MACE-MPA-0 (machine-learned potential) gives Fe3CoPd4 (space group C2/m) a V/N of 13.9 Å³ per atom. HSE06 gives Hf5Mn4Cu (space group P4/mmm) (remark: doubtful: the run may have ended in a false, metastable or unconverged electronic or spin state) a V/N of 17.6 Å³ per atom. MACE-MPA-0 (machine-learned potential) gives orthorhombic FeSi2 a V/N of 12.6 Å³ per atom. In the lab, it shows a volume of 12.54 Å³/atom (diffraction). AM05 predicts that Zn3Pb5Se4Te4 (space group Cm) has a V/N of 34.4 Å³ per atom. MS-B86bl predicts that ordered In0.25Al0.75Sb0.75As0.25 (space group P3m1) (-1% (11-20) biaxial strain) has a V/N of 29.2 Å³ per atom. PET-OMat-S+D3(BJ) (machine-learned potential) gives CH7N7O4 (space group Pc) a V/N of 9.2 Å³ per atom. Experiment gives CH7N7O4 (Pc) a volume of 9.59 Å³/atom (293 K, diffraction). rev-vdW-DF2 gives TiMo2Se2Te4 (space group P-6m2) a V/N of 24.9 Å³ per atom. rev-vdW-DF2 predicts that triclinic NbS3 has a V/N of 19.0 Å³ per atom.